Within GGA-PBEsol, PbCdSeTe (R3m) is found to have a shear modulus (Hill average) of 21.78 GPa, a Young's modulus (Hill average) of 57.81 GPa, an elastic constant C11 of 83.83 GPa, an elastic constant C12 of 40.49 GPa, an elastic constant C13 of 44.12 GPa and an elastic constant C33 of 75.91 GPa.
Within MS0, Ni3La2Ge (P-6m2) (-0.5% isotropic strain within the (0001) plane) is found to have a density of states within about 0.2 eV of the Fermi level of 0.670 states/eV per atom, an energy relative to the unstrained cell of 0.458 meV/atom and a mean in-plane stress, positive in tension of -0.949 GPa.
GaAlTe3 (R3c) was studied in r²SCAN, where its elastic constant C44 equals 13.58 GPa, its Poisson's ratio (Hill average) equals 0.345, its longitudinal speed of sound in a polycrystal equals 3.753 km/s, its transverse speed of sound in a polycrystal equals 1.824 km/s and its elastic Debye temperature equals 202.2 K.
Within PET-OMAD-S (machine-learned potential), ZnPbSe2 (I-42d) (remark: doubtful: it relaxed to a cell whose proportions differ from the given one's by over 8%; without LO-TO splitting) is found to have a top optical phonon of 224 cm⁻¹.
Sn3ZrS4Se4 (P3m1) was studied in HSE06+D3(BJ), where its computed smallest direct gap equals 1.122 eV.
Within N12, As5P3 (P3m1) (+3% uniaxial strain along [11-20], other dimensions held) is found to have a computed band gap of 0.00 eV.
PbSi3Ge4 (Pm) was studied in r²SCAN, where its volume equals 23.6 Å³ per atom.
Within LDA, In3As2 (R-3m) (on the lattice of Sc3As2) is found to have a computed band gap of 0.00 eV.
Within r²SCAN+D3(BJ), RhSn2 (I4/mcm) (+1% biaxial strain in the (001) plane) is found to have a volume of 19.6 Å³ per atom. As measured, unstrained RhSn2 (I4/mcm) has a volume of 19.37 Å³/atom (diffraction).
ZrMoHfCN2 (Cmcm) (under an applied pressure of 16 GPa) was studied in PBEsol+DMFT, where its largest lasting moment of a d shell in the paramagnet equals 0.424 μB, its largest instantaneous moment of a d shell equals 1.750 μB and its mass enhancement of the quasiparticles equals 1.294.
Within r²SCAN+D3(BJ), CuAlI4 (I-4) is found to have a computed smallest direct gap of 3.042 eV.
Within r²SCAN+rVV10, Al2Cu2NiIrTi2 (P-4m2) is found to have a density of states within about 0.2 eV of the Fermi level of 0.608 states/eV per atom.
Within r²SCAN, LaYCu2O2Te2 (P4mm) is found to have a lowest optical phonon at the zone centre (negative if imaginary) of 33.84 cm⁻¹.
Cu3Ba2S5 (Cmmm) was studied in MACE-MPA-0 (machine-learned potential), where its energy of formation equals -0.88 eV per atom.
Within GGA-PBEsol, Nb2ZnC (P63/mmc) is found to have a lowest optical phonon at the zone centre (negative if imaginary) of 69.20 cm⁻¹.
AlPtTi (P6_3/mmc) (uniaxial strain ∥ [11-20]: +2.4%) was studied in r²SCAN, where its density of states within about 0.2 eV of the Fermi level equals 0.615 states/eV per atom, its energy relative to the unstrained cell equals 6.117 meV/atom and its uniaxial stress, positive in tension equals 5.260 GPa.